| Formula | Space group | Case | measured | Method | Remark | Result |
|---|---|---|---|---|---|---|
| triclinic Fe1 Mn5 Ni8 Pt2 | P-1 | - | - | DFT-r2SCAN | doubtful: this method may have relaxed the cell to another structure than the given one | volume per atom 12.4 Å3/atom |
| rhombohedral S3 Sb2 | R-3c | at 0.5 GPa | S3 Sb2 (Pnma) at ambient pressure: volume = 24.30 Å³/atom (diffraction) | DFT-HSE06 | - | volume per atom 28.1 Å3/atom |
| Nb7Co6 μ phase | - | - | - | DFT (LDA) | - | calculated electronic band gap 0.00 eV |
| rhombohedral Al1 Co2 Fe2 | R-3m | - | - | DFT-HSE06 | doubtful: it includes the strain energy of another functional's geometry | formation energy -0.32 eV/atom |
| orthorhombic Al2 Ga1 Pd3 Zr3 | Amm2 | - | - | DFT-PBEsol | - | density of electronic states g(E) within roughly 0.2 eV on either side of the Fermi level 0.444 states/eV per atom |
| TaMoS2Se2 | R3m | - | - | rev-vdW-DF2 | - | density of electronic states g(E) within roughly 0.2 eV on either side of the Fermi level 0.446 states/eV per atom |
| tetragonal Mn3 Ni2 | P4/mmm | - | - | SevenNet-0 (machine-learned potential) | without LO-TO splitting | highest-frequency Γ mode without LO–TO splitting 292 1/cm |
| potarite (PdHg) | P4/mmm | +3% shear strain between [100] and [001] | - | DFT (LDA) | - | density of electronic states g(E) within roughly 0.2 eV on either side of the Fermi level 0.265 states/eV per atom; avg. Fermi velocity v_F 10.06 10⁵ m/s; strain energy 3.891 meV atom⁻¹; τ 2.425 GPa |
| monoclinic Au2 B2 S2 Se1 Te1 | C2 | - | - | DFT-PBEsol | - | bulk elastic modulus 62 GPa |
| ZnBrI | P63mc | at 4 GPa | - | HSE06+D3(BJ) | - | calculated direct band gap 3.304 eV |
| rhombohedral C2 Mg1 Ni1 O6 | R-3 | - | - | DFT-HSE06 | - | net spin moment 0.20 μB per atom |
| tetragonal La1 N4 Rb2 Re1 | I-4 | on the lattice of K2LaReN4 | - | mBJ | doubtful | effective mass of electrons 1.48 m₀ |